First-principles data

orthorhombic Sc2Se2Te in #71, under 1 GPa
functional: DFT-LDA
calculated VBM–CBM gap: 0.50 eV

MgHg2Zn3Te6 in P3m1
functional: N12-SX
calculated VBM–CBM gap: 1.08 eV

tetragonal CaIrRuGe2 in #119, in the unit cell of CaCoRuGe2
functional: optB86b-vdW
calculated VBM–CBM gap: 0.00 eV

trigonal KScTe2 in #164
functional: DFT (PBEsol)
calculated VBM–CBM gap: 0.68 eV

tetragonal MnNi5P in #123
functional: HSE12
calculated VBM–CBM gap: 0.00 eV

tetragonal Ru2Al3 in #139, +3.38% shear deformation between [100] and [001]
functional: HSE06 hybrid DFT
calculated VBM–CBM gap: 0.00 eV

orthorhombic Ga2AlNP2 in #44
functional: r2SCAN meta-GGA
calculated VBM–CBM gap: 0.74 eV

orthorhombic Al3BP3As in #25, (001) plane strained biaxially by -1%
functional: MGGAC
calculated VBM–CBM gap: 1.38 eV

orthorhombic tantala in #59
functional: HSE06 hybrid DFT
calculated VBM–CBM gap: 3.85 eV
expt.: Ta2O5 (orthorhombic): band gap = 4.1 eV

rhombohedral ZrSi3C4 in #160, in the unit cell of TiSi3C4
functional: HSE06 hybrid DFT
calculated VBM–CBM gap: 1.74 eV

trigonal BaSr2MgSi2O8 in #164
functional: CAM-B3LYP
calculated VBM–CBM gap: 9.93 eV

monoclinic RbNaMgO2 in #15, (001) plane strained biaxially by -1.5%
functional: B3LYP
calculated VBM–CBM gap: 4.61 eV

cubic Ga7Al in #225
functional: HSE06 hybrid DFT
calculated VBM–CBM gap: 0.00 eV

BaClBr in P4/nmm
functional: WC
calculated VBM–CBM gap: 4.62 eV

orthorhombic Ti3Fe in #71
functional: HSEsol
calculated VBM–CBM gap: 0.00 eV

trigonal Cd2Mn2SeTe3 in #156, in the unit cell of Cd2Zn2SeTe3
functional: PBEsol+DMFT
calculated VBM–CBM gap: 1.56 eV

rhombohedral BSiPN4 in #146
functional: DFT-LDA
calculated VBM–CBM gap: 4.12 eV

monoclinic Ca2SnGeTe4 in #10
functional: r2SCAN meta-GGA
calculated VBM–CBM gap: 1.34 eV

orthorhombic Ga3AlP2N2 in #25
functional: r2SCAN meta-GGA
calculated VBM–CBM gap: 0.00 eV

orthorhombic In3AlAs2P2 in #42
functional: r2SCAN0
calculated VBM–CBM gap: 2.24 eV

trigonal CaAg2As2 in #164
functional: AM05
calculated VBM–CBM gap: 0.00 eV

monoclinic K2ThCu2S4 in #12, (100) plane strained biaxially by +1.5%
functional: HSE06 hybrid DFT
calculated VBM–CBM gap: 2.09 eV
expt.: unstrained K2ThCu2S4 (C2/m): optical gap = 2.17 eV (at an unstated temperature, by optical spectroscopy)

tetragonal HgZn4S5 in #82, (001) plane strained biaxially by -0.8%
functional: HLE17
calculated VBM–CBM gap: 2.46 eV

rhombohedral MgSc2C in #166, in the unit cell of MgSc2O
functional: HSE12s
calculated VBM–CBM gap: 0.00 eV

monoclinic CdSnSiO5 in #15, under 8 GPa
functional: HSE06 hybrid DFT
calculated VBM–CBM gap: 4.55 eV

tetragonal MgPt2Ga in #139
functional: HISS
calculated VBM–CBM gap: 0.00 eV

ZnGa2Te4 in R-3m
functional: HISS+SOC
calculated VBM–CBM gap: 0.83 eV
expt.: ZnGa2Te4 (defect chalcopyrite, I-4): band gap = 1.35 eV (298 K, structure uncertain)

cubic SnN2 in #205
functional: DFT-LDA
calculated VBM–CBM gap: 1.29 eV

tetragonal PbSiO4 in #82
functional: HSE06 hybrid DFT
calculated VBM–CBM gap: 3.62 eV

1T-hafnium disulphide in #164, uniaxially strained by +1% along [1-100]
functional: DSH
calculated VBM–CBM gap: 1.91 eV
expt.: unstrained HfS2 (P-3m1): band gap = 1.96 eV (indirect)

orthorhombic HfNi5 in #65, (100) plane strained biaxially by -3%
functional: rev-vdW-DF2
calculated VBM–CBM gap: 0.00 eV

chalcopyrite CdSnP2 in I-42d
functional: HSE06 hybrid DFT
calculated VBM–CBM gap: 1.16 eV
expt.: band gap = 1.16 eV (300 K, reflectance spectra)